With MACE-MPA-0 (machine-learned potential), we obtain for Cu2BaGeO4 (P-3m1) an atomic volume of 17 A^3/atom.
With SevenNet-l3i5 (machine-learned potential), we obtain for Ta2NbN3 (R32) (-0.8% biaxial strain in the (10-10) plane) an atomic volume of 11 A^3/atom.
With DFT-LDA, we obtain for SbGaAs2 (Cm) an atomic volume of 25 A^3/atom.
Calculations on NaAu4Sb2 (R-3m) with r2SCAN meta-GGA yield an atomic volume of 23 A^3/atom.
With rSCAN, we obtain for GaBP2 (R3m) (-0.5% uniaxial strain along [0001]) an atomic volume of 16 A^3/atom.
In experiments on TiN (Fm-3m), the volume is 9.51 Å³/atom (diffraction). With SCAN, we obtain for rock salt titanium mononitride an atomic volume of 9 A^3/atom.
With MACE-MPA-0 (machine-learned potential), we obtain for ordered Sn0.5Si0.5Se2 (C2) (+0.5% biaxial strain in the (001) plane) an atomic volume of 33 A^3/atom.
Calculations on Bi2NiAlO6 (R3) with PET-OMat-S (machine-learned potential) yield an atomic volume of 12 A^3/atom.
Calculations on CoNiGeSi (P2_1) (-1% biaxial strain in the (100) plane) with GGA-PBE yield an atomic volume of 12 A^3/atom.
With rev-vdW-DF2, we obtain for SnZnS2 (R-3m) (+3% uniaxial strain along [0001]) an atomic volume of 26 A^3/atom.
With GGA-PBEsol, we obtain for ordered Hf0.5Zr0.5O2 (Pc) an atomic volume of 11 A^3/atom.
Calculations on MgCuO2 (Amm2) with rev-vdW-DF2 yield an atomic volume of 10 A^3/atom.
With MACE-MPA-0 (machine-learned potential), we obtain for ordered Mg0.5Zn0.5SnO3 (R3) (-2.4% biaxial strain in the (0001) plane) an atomic volume of 11 A^3/atom.
Measurements on CoSi2 (Fm-3m) find a volume of 12.87 Å³/atom (diffraction). With DFT-LDA, we obtain for fluorite-type CoSi2 (Fm-3m) an atomic volume of 12 A^3/atom.
With r2SCAN meta-GGA, we obtain for W2MoCrN4 (P-3m1) (remark: doubtful) an atomic volume of 10 A^3/atom.
Calculations on Sn2SSe (Pmn21) (+1.5% biaxial strain in the (010) plane) with rev-vdW-DF2 yield an atomic volume of 27 A^3/atom.
With DFT-LDA, we obtain for FeCo3 (Pm-3m) (remark: doubtful) an atomic volume of 10 A^3/atom.
Calculations on HfSi5N8 (R-3m) with GFN1-xTB (tight binding) yield an atomic volume of 9 A^3/atom.
Calculations on RuWN2 (R-3m) with r2SCAN meta-GGA yield an atomic volume of 10 A^3/atom.
In the lab, unstrained AlAs (F-43m) shows a volume of 22.67 Å³/atom (diffraction). Calculations on cubic aluminum arsenide (-1.2% uniaxial strain along [001]) with GGA-PBE yield an atomic volume of 23 A^3/atom.
Calculations on ordered MnPS1.5Se1.5 (Cm) (-0.5% biaxial strain in the (001) plane) with rev-vdW-DF2 yield an atomic volume of 21 A^3/atom.
In experiments on unstrained TiO2 (P42/mnm), the volume is 10.41 Å³/atom (diffraction). Calculations on TiO2 (P3121) (+1.5% uniaxial strain along [0001]) with GFN1-xTB (tight binding) yield an atomic volume of 17 A^3/atom.
With PBE+D3(BJ), we obtain for InB4P5 (Cm) an atomic volume of 14 A^3/atom.
Calculations on DyVCr11 (Imm2) with GGA-PBE yield an atomic volume of 13 A^3/atom.